DFT results

DFT (r2SCAN) run on gugiaite (BeCa2Si2O7) finished: crystallographic density D_x = 3.12 g/cc, formation energy ΔE_cp relative to the most competing phases = -11 meV atom⁻¹, cohesive energy E_c = 6.34 eV/atom [experimental value: density 3.113 g/cm³ (gugiaite, X-ray density)]
hybrid DFT (HSE06) run on orthorhombic strontium stannate (Pnma) finished: calculated band gap E_g = 3.64 eV [experimental value: band gap 4.0 eV (approximate value)]
DFT (r2SCAN) run on YKSiS4 (P21) finished: formation energy per atom = -1.65 eV/atom
r²SCANh run on Zn4Cd4Mg8TeS15 (Cm) finished: calculated band gap E_g = 2.96 eV
DFT (PBEsol) run on TaScGe (P4/nmm) finished: formation energy per atom = -0.64 eV/atom
DFT (r2SCAN) run on WLi4O5(110) surface (I4) finished: E_surf = 0.61 J m⁻²
DFT (r2SCAN) run on Al47Sc16Ca (I4/mmm) finished: crystallographic density D_x = 3.03 g/cc, formation energy ΔE_cp relative to the most competing phases = 33 meV atom⁻¹, cohesive energy E_c = 4.13 eV/atom, DOS at the Fermi level = 0.33 per eV per atom
DFT (r2SCAN) run on Mo15Se19 (R-3c) finished: mean atomic volume = 23.4 Å³ per atom [experimental value: volume 22.53 Å³/atom (diffraction)]
r²SCAN+rVV10 run on Ru2ZrY (P4/mmm) finished: magnetization M = 0.00 μB/atom
r²SCAN+rVV10 run on Sc4TeS2(023) surface (Cmcm) finished: E_surf = 1.05 J m⁻²
DFT (r2SCAN) run on SnAg3Ca4 (R-3m) finished: crystallographic density D_x = 4.85 g/cc, formation energy ΔE_cp relative to the most competing phases = 34 meV atom⁻¹, cohesive energy E_c = 2.96 eV/atom, DOS at the Fermi level = 0.44 per eV per atom
DFT (r2SCAN) run on SrRh2B2 (Fddd) finished: crystallographic density D_x = 6.94 g/cc, formation energy ΔE_cp relative to the most competing phases = -38 meV atom⁻¹, cohesive energy E_c = 5.66 eV/atom, DOS at the Fermi level = 0.18 per eV per atom
DFT-LDA run on Ni6NdGe4(10-10) surface (P-6m2), no spin finished: E_surf = 1.83 J m⁻²
DFT (PBEsol) run on Fe3MnNb2 (P63/mmc) (remark: the magnetic order is undecided) finished: largest atomic magnetic moment = 0.82 μB, net magnetization = 0.15 T, absolute DOS spin polarization at E_F = 29 %
G0W0 with spin-orbit coupling run on NaBa3TaO6 (R-3c) finished: calculated band gap E_g = 5.41 eV
r²SCAN+rVV10 run on Y6SbSe4 (Cmcm) finished: mean atomic volume = 25.2 Å³ per atom
the study of adsorption in HSE06 (starting from r²SCAN's structures) run on Ga27As25N2(-111) surface (P1) (remark: on one of two sides that nearly tie) finished: HSE06 adsorption energy of S = 0.09 eV
hybrid DFT (HSE06) run on ScBi3S6 (R-3) finished: calculated band gap E_g = 2.33 eV
HSE06 with spin-orbit coupling run on RbBa4Sb3O (I4/mcm) finished: calculated band gap E_g = 1.51 eV
hybrid DFT (HSE06) run on BaRbP (P4/nmm) finished: mean atomic volume = 41.9 Å³ per atom
a hydrogen-like model (on r²SCAN+rVV10's band mass) run on AlGa7Sb8 (F-43m), sulfur dopant on an antimony site (remark: a hydrogen-like estimate) finished: donor level below the CBM (HSE06) = 0.01 eV, HSE06 ionization energy of the deepest defect level, measured from the nearer band edge = 0.01 eV
hybrid DFT (HSE06) run on AgAsS (Pnma) finished: calculated direct band gap = 0.71 eV
DFT (r2SCAN) run on AgAsTeO6 (P-31c) finished: shear modulus = 33 GPa, Young's modulus (Y) = 88 GPa
DFT (r2SCAN) run on ZnAg2GeTeS3 (Cm) finished: shear modulus = 19 GPa, Young's modulus (Y) = 50 GPa
r²SCAN+rVV10 run on ZnAuLaAs2 (Cm) finished: shear modulus = 30 GPa, Young's modulus (Y) = 81 GPa
DFT (r2SCAN) run on Sn16Zn15OsAs24N8 (P1) finished: crystallographic density D_x = 5.97 g/cc, formation energy ΔE_cp relative to the most competing phases = 124 meV atom⁻¹, cohesive energy E_c = 3.05 eV/atom
r²SCAN+U ΔSCF run on GaSrLiN2 (C2/m), site: Sr2 finished: Stokes shift energy of trivalent cerium = 0.26 eV
r²SCAN+U, at the excited state's structure run on SrAlSiN3 (P21) finished: Ce³⁺ 5d level depth below the CBM = 1.69 eV
DFT (r2SCAN) run on Pb4Li15 (I-43d) finished: formation energy per atom = -0.37 eV/atom
DFT (r2SCAN) run on U2K3O7 (I4/mmm) finished: Li intercalation capacity = 38 mAh/g
the study of a defect (r²SCAN+rVV10, against HSE06's band edges) run on AlCd2AgTe4 (I-42m), magnesium dopant on an aluminum site finished: ΔE_f of the defect at midgap under optimal growth conditions for its formation = 0.22 eV
G0W0 from r²SCAN run on Mg2O5S (C2/m) finished: calculated difference between the direct and fundamental G0W0 band gaps without excitonic effects = 0.00 eV